First-principles data

| formula | space group | system | measured | theory | remark | atomic volume [Å³ per atom] |
|---|---|---|---|---|---|---|
| B2 MgAg | Pm-3m | - | volume = 18.00 Å³/atom (diffraction) | vdW-DF-C09 | - | 17.8 |
| TaNbCN | P4/mmm | -1.2% biaxial strain in the (100) plane | - | DFT (PBEsol) | - | 10.6 |
| MoReS6 | P4/m | at 6 GPa | - | DFT (PBEsol) | - | 19.4 |
| YRh3C | Pm-3m | - | - | revPBE+U | - | 14.7 |
| ordered Sn0.5Ge0.5C3 | P-42m | - | - | DFT (LDA) | - | 9.3 |
| CsNbWO6 | Imma | - | - | MACE-MPA-0+D3(BJ) (machine-learned potential) | - | 16.1 |
| TiCo6Ge6 | P6/mmm | - | - | DFT (PBEsol) | - | 12.5 |
| tetragonal perovskite BaTiO3 | - | at 2 GPa | BaTiO3 (P4mm) at ambient pressure: volume = 12.86 Å³/atom (diffraction) | rigid-ion Morse (force field) | doubtful | 12.7 |
| NaLuTi2O6 | Amm2 | at 2.5 GPa | - | WC | - | 11.2 |
| Ga3Al3P5As | Pmm2 | -0.5% uniaxial strain along [100] | - | DFT (PBE) | - | 21.2 |
| Mg4PbSiO8 | F-43m | - | - | DFT (PBEsol) | - | 10.8 |
| hcp Pd | - | +2% biaxial strain in the (10-10) plane | unstrained Pd (Fm-3m): volume = 14.75 Å³/atom (diffraction) | PET-OMAD-S (machine-learned potential) | - | 14.8 |
| NbSe2F | P4/mmm | - | - | DFT (PBEsol) | - | 24.9 |
| RuCuAl | F-43m | +1.5% biaxial strain in the (111) plane | - | PET-MAD-S 1.6 (machine-learned potential) | - | 14.9 |
| In2BN3 | P6_3mc | - | - | DFT (PBE) | - | 12.7 |
| ordered TiGa0.75Al0.25 | Pmmm | - | - | MACE-MPA-0 (machine-learned potential) | - | 15.8 |
| PdNiIn3 | P3m1 | +1.5% uniaxial strain along [11-20] | - | MACE-MPA-0 (machine-learned potential) | - | 19.6 |
| Na4MnAuO5 | Cmcm | - | - | PBE+U | - | 13.6 |
| Mg3Cd3Zn2O8 | Pmm2 | - | - | MACE-MPA-0 (machine-learned potential) | - | 11.3 |
| Hf4ZnSn | C2/m | -3% biaxial strain in the (001) plane | - | PET-OMat-S (machine-learned potential) | - | 20.4 |
| ordered AlP0.5As0.5 | P-4m2 | - | - | DFT (r2SCAN) | - | 21.6 |
| ordered Ge0.5Sn2.5N4 | Pm | +1% biaxial strain in the (001) plane | - | DFT (PBE) | - | 16.4 |
| PbHf2SiO8 | P3m1 | - | - | DFT (PBEsol) | - | 27.0 |
| Pb2HfTiO6 | Fm-3m | - | - | DFT (r2SCAN) | - | 13.1 |